First-principles data

We ran PBE+U on AlInO3 (space group P6_3/mmc) and found that its calculated largest E_g near the Fermi energy is 2.345 eV and its calculated energy gap between occupied and unoccupied states is 2.345 eV. When InO4ScZn (space group R3m) is calculated with WC, the calculated largest E_g near the Fermi energy is 1.913 eV and the calculated energy gap between occupied and unoccupied states is 1.913 eV. When ordered Ge0.5Si2.5N4 (space group Pm) is calculated with PW91, the calculated largest E_g near the Fermi energy is 3.870 eV and the calculated energy gap between occupied and unoccupied states is 3.870 eV. When SiO2 (space group I-4m2) is calculated with DFT (PBEsol), the calculated largest E_g near the Fermi energy is 5.757 eV and the calculated energy gap between occupied and unoccupied states is 5.757 eV. Experiment gives SiO2 (phase not stated) a band gap of 9.0 eV (300 K). When O-site N (site 3 of 3) in tantala (Ta2O5) (space group Cmmm) (+0.8% equibiaxial strain parallel to (001), N doping level 5%) is calculated with DFT (PBEsol), the calculated largest E_g near the Fermi energy is 1.111 eV and the calculated energy gap between occupied and unoccupied states is 0.959 eV. Experiment gives undoped Ta2O5 (Amm2) a band gap of 4.0 eV (powder, diffuse reflectance). We ran PBE+D3 on Ga4TeSe3 (space group P3m1) and found that its calculated largest E_g near the Fermi energy is 0.426 eV and its calculated energy gap between occupied and unoccupied states is 0.426 eV. When h-scandium nitride is calculated with HSEsol, the calculated largest E_g near the Fermi energy is 1.396 eV and the calculated energy gap between occupied and unoccupied states is 1.396 eV. In experiments on ScN (Fm-3m), the band gap is 0.9 eV. When zinc metasilicate (ZnSiO3) (space group C2/m) is calculated with DFT (PBEsol), the calculated largest E_g near the Fermi energy is 2.816 eV and the calculated energy gap between occupied and unoccupied states is 2.816 eV. We ran GFN1-xTB (tight binding) on ordered Ge0.2Si0.8 (space group Imma) and found that its calculated largest E_g near the Fermi energy is 0.222 eV and its calculated energy gap between occupied and unoccupied states is 0.222 eV. As measured, Ge0.2Si0.8 (alloy, amorphous) has an optical gap of 1.62 eV (film, hydrogenated (a-Si1-xGex:H), glow discharge). When a neutral Ti vacancy in ZrTiO4 (space group Pmc21) (24-atom cell) is calculated with PBE0 (remark: doubtful: the moment doesn't fit the electron count, so bands are partly filled on this k-mesh), the calculated largest E_g near the Fermi energy is 1.704 eV, the calculated energy gap between occupied and unoccupied states is 0.000 eV, the total magnetic moment per cell is 3 μB and the maximum local spin moment is 0.928 μB. As measured, undoped ZrTiO4 (alloy, Pbcn) has a band gap of 3.65 eV (diffuse reflectance at room temperature). We ran DFT (PBEsol) on a neutral vacancy on the Cd sublattice in CdCs2F6Pb (space group Fm-3m) (40-atom supercell) and found that its calculated largest E_g near the Fermi energy is 3.104 eV and its calculated energy gap between occupied and unoccupied states is 0.000 eV. When Te-site Sb in a sheet of tungsten ditelluride (WTe2) (doped with 7.14% antimony, biaxially strained in-plane by +1%) is calculated with DFT (PBEsol) (remark: doubtful: the moment doesn't fit the electron count, so bands are partly filled on this k-mesh), the calculated largest E_g near the Fermi energy is 0.975 eV and the calculated energy gap between occupied and unoccupied states is 0.000 eV.